DFT results

We ran LDA on orthorhombic HfOsP (Pnma) and found that its density is 15.16 g/cm³ and its states at Fermi level is 0.52 per eV per atom.
We ran HSE06 on tetragonal F3KTi (I4/mcm) and found that its calculated band gap is 2.30 eV.
When trigonal Co6Ge3TaTi2 (P-3m1) (pair: Co Ti) is calculated with PET-OMATPES, in a cluster expansion on structures that the potential relaxed and DFT didn't, the share of antisites at 1000 K by a learned potential's cluster expansion is 0.0 % and the ordering energy by a learned potential's cluster expansion is 280 meV per atom.
We ran DD-RSH-CAM with spin-orbit coupling on orthorhombic B3GeNa (Cmcm) and found that its calculated excess of the least direct gap over the band gap by DD-RSH-CAM is 0.00 eV.
We ran r²SCAN on tetragonal Mg2N2Zn (P-4m2) and found that its formation energy is -0.42 eV per atom.
We ran HSE06 on GaSiTe (R-3m) and found that its calculated band gap is 1.21 eV.
When orthorhombic Ag2Se (Cmcm) is calculated with HSE06, the calculated band gap is 0.00 eV. Experiment gives Ag2Se (β, orthorhombic, P212121) a band gap of 0.15 eV (bulk).
We ran HSE06 on monoclinic K3MgO6SbSr (C2) and found that its calculated least direct gap is 4.54 eV.
We ran HSE06 on orthorhombic ordered K0.4Na2.6Bi (Immm) and found that its calculated band gap is 0.30 eV.
We ran r2SCAN+rVV10 on Rb5I3BrCl (Imm2) and found that its calculated least direct gap is 4.36 eV.
We ran r²SCAN on tetragonal GdPt2Si2 (P4/nmm) and found that its density is 11.57 g/cm³, its cohesive energy is 6.10 eV/atom and its states at Fermi level is 0.44 per eV per atom.
We ran HSE06 on rhombohedral Br6CuNaPd (R3) and found that its calculated band gap is 0.89 eV.
When Zr3As2 (Pnma) is calculated with r²SCAN, the formation energy is -1.20 eV per atom.
We ran r2SCAN+rVV10 on monoclinic Mo2RbS3W (P21/m) and found that its net magnetic moment is 0.00 μB per atom.
We ran r2SCAN+rVV10 on monoclinic K3Se8Sr2Y3 (Pm) and found that its formation energy is -2.10 eV per atom.
When hexagonal BaBeSi (P63/mmc) is calculated with r²SCAN, the density is 3.96 g/cm³, the energy above competing phases is 128 meV/atom, the cohesive energy is 3.73 eV/atom and the states at Fermi level is 0.31 per eV per atom.
We ran PBE on orthorhombic O2Zr (Cmcm) and found that its net magnetic moment is 0.00 μB per atom.
When tetragonal Al4BaGe2Mo (P4/mmm) is calculated with r²SCAN, the density is 4.90 g/cm³, the cohesive energy is 3.92 eV/atom and the states at Fermi level is 0.19 per eV per atom.
We ran r2SCAN+rVV10 on monoclinic Rb2Se4Te (C2/m) (remark: without LO-TO splitting) and found that its highest zone-center phonon frequency is 256 cm⁻¹.
When rhombohedral CrF6Rb (R-3) is calculated with r2SCAN+U (remark: the magnetic order is undecided), the largest atomic moment is 0.87 μB, the magnetisation is 0.10 T and the lead of parallel spins over the best other order is 0.0 meV per magnetic atom.
When orthorhombic H2KO4P (Fdd2) is calculated with r²SCAN, the calculated band gap is 6.27 eV. As measured, H2KO4P (tetragonal paraelectric, I-42d) has a band gap of 7.6 eV.
We ran r²SCAN on orthorhombic B5Ir2PtW2 (Imm2) and found that its bulk modulus is 307 GPa.
When cubic MnO3Sr (Pm-3m) is calculated with r²SCAN, the density is 5.81 g/cm³, the energy above competing phases is 38 meV/atom and the cohesive energy is 5.30 eV/atom.
When tetragonal BeCo2Si2 (P-4c2) is calculated with r²SCAN, the net magnetic moment is 0.00 μB per atom.